Computed values

| formula | space group | method | mass density [g/cm^3] | mean NN distance [angstrom] | a-axis length [angstrom] | length of lattice vector b [angstrom] | average Fe-site bond length (12 nearest neighbors) [angstrom] | expt. |
|---|---|---|---|---|---|---|---|---|
| hafnium iron silicide HfFeSi | Pnma | PBEsol | 10.29 | 2.436 | 6.295 | 3.947 | 2.691 | a = 6.325 Å (Guinier powder X-ray diffraction, on the paper's own axes) |